DFT results

cubic perovskite potassium trifluoronickelate [Pm-3m], (001) biaxial strain, ε = +1.5%
functional: DFT-r2SCAN
remark: not the ground state
largest on-site spin moment: 1.802 Bohr magnetons
strain energy E<sub>s</sub>: 2.742 meV per atom
mean in-plane stress σ<sub>∥</sub> (positive = tensile): 2.633 GPa
observed: unstrained KNiF3 (cubic, Pm-3m): ordered moment = 2.2 μB (for Ni, 4.2 K)

stannite-type Cu<sub>2</sub>FeGeSe<sub>4</sub>
functional: r²SCAN+rVV10
largest on-site spin moment: 3.278 Bohr magnetons

As<sub>2</sub>Ba<sub>2</sub>Mn<sub>3</sub>O<sub>2</sub> [I-4m2], -3% [110] uniaxial strain
functional: DFT-HSE06
largest on-site spin moment: 3.914 Bohr magnetons

S<sub>3</sub>Se<sub>3</sub>Sn<sub>2</sub>V [P3m1]
functional: DFT-HSE06
largest on-site spin moment: 1.431 Bohr magnetons

FeP<sub>2</sub>S<sub>6</sub>V [C2], 2 GPa
functional: rVV10
largest on-site spin moment: 2.903 Bohr magnetons

Ba2RuTaO6 [P4/mmm], +3% biaxial strain in the (001) plane, other dimensions held
functional: DFT-HSE06
largest on-site spin moment: 0.786 Bohr magnetons

Hf<sub>2</sub>O<sub>8</sub>VZr [Cmmm]
functional: PBEsol+U
largest on-site spin moment: 0.981 Bohr magnetons

lacunar spinel AlMo<sub>4</sub>S<sub>8</sub> [F-43m], 1.5 GPa
functional: DFT-HSE06
largest on-site spin moment: 0.228 Bohr magnetons

HfO<sub>8</sub>TaTi<sub>2</sub> [Cmmm]
functional: WC
largest on-site spin moment: 0.336 Bohr magnetons

F<sub>5</sub>NiPdRb [Imma]
functional: PBE+U
largest on-site spin moment: 1.830 Bohr magnetons

AgCr<sub>2</sub>O<sub>6</sub>Y [Pmn2<sub>1</sub>]
functional: PBE+U
largest on-site spin moment: 2.770 Bohr magnetons

B<sub>3</sub>PtV<sub>3</sub> [Cmcm]
functional: DFT-PBE
largest on-site spin moment: 0.000 Bohr magnetons

Ba<sub>2</sub>LaO<sub>6</sub>Ru [C2/m], 5 GPa
functional: DFT-PBE
largest on-site spin moment: 1.982 Bohr magnetons
enthalpy relative to the R-3 phase: -0.060 meV per atom
observed: Ba2LaO6Ru (C2/m) at ambient pressure: ordered moment = 1.96 μB (for Ru, give or take 0.1, by neutron diffraction)

Cr<sub>2</sub>Ge<sub>4</sub>O<sub>14</sub>Sr<sub>3</sub> [P1]
functional: PBE+U
largest on-site spin moment: 2.860 Bohr magnetons

Br<sub>6</sub>GdY, 2D sheet
functional: DFT-HSE06
largest on-site spin moment: 6.864 Bohr magnetons

FeNaP<sub>2</sub>S<sub>7</sub> [C2]
functional: DFT-PBEsol
largest on-site spin moment: 0.922 Bohr magnetons